According to r2SCAN, La2Y2Lu2O9 (P3m1) (-2.4% uniaxial strain along [0001]) has a unit-cell edge length a of 3.750 angstrom, a c-axis length of 17.29 angstrom, a mass density of 7.487 g/cm3, an average distance from each atom to its closest neighbor of 2.296 angstrom, a shortest bond length from La to its first coordination sphere of 2.280 angstrom and a largest La–ligand distance in the first coordination shell of 2.686 angstrom.
According to PBE, PtCo₄Si₁₀ (C2/m, no. 12) has a mass density of 5.862 g/cm3, an average distance from each atom to its closest neighbor of 2.317 angstrom, a unit-cell edge length a of 12.67 angstrom, a b of 3.816 angstrom, a c-axis length of 9.417 angstrom and a lattice angle β of the conventional cell of 117.7 deg.
At the HSE06@PBE level, LaYTaNbO8 (P2) (+1.5% biaxial strain in the (001) plane, other dimensions held) shows a calculated energy band gap of 5.5 eV.
At the HSE06 level, TiSnO4 (Cmmm) shows a calculated energy band gap of 3.3 eV.
According to PBE, PtSn₃S₇Se (R3m, no. 160) (+1% uniaxial strain along [0001], other dimensions held) has a calculated energy band gap of 0.8 eV.
At the MACE-MPA-0 (machine-learned potential) level, K2TaNbO6 (Pm) shows a cell volume per atom of 13 A^3/atom.
According to PBE0, TiZrHf₂O₈ (P4̄m2, no. 115) (+1.6% biaxial strain in the (001) plane) has a calculated minimum direct band gap of 4.754 eV.
According to rSCAN, CrHfSb₂ (P3̄m1, no. 164) (-1% biaxial strain in the (0001) plane) has a DOS within ~0.4 eV of EF of 0.467 states/eV per atom and a maximum local spin moment of 3.288 μ_B.
According to PBEsol, a sheet of MoSeTe (remark: doubtful) has an electron affinity (EA) of 3.5 eV.
According to PBE, Ge2N2O (Cmc21) (+1% biaxial strain in the (001) plane) (remark: doubtful) has a hole effective mass (harmonic mean over directions) of 1.637 m_e.
At the r2SCAN level, calcium zirconium oxide (Cm, no. 8) shows a cell volume per atom of 13 A^3/atom. Experimentally, CaZrO3 (Pm-3m) has a volume of 12.99 Å³/atom (diffraction).
At the PBE level, bcc cobalt shows a mass density of 8.841 g/cm3, an average distance from each atom to its closest neighbor of 2.432 angstrom, a unit-cell edge length a of 2.808 angstrom and a mean distance between the cobalt site and the 8 closest atoms of 2.432 angstrom. Experiment gives it a = 2.827 Å (bcc). Experiment gives Co (α) a density of 8.9 g/cm³ (293 K).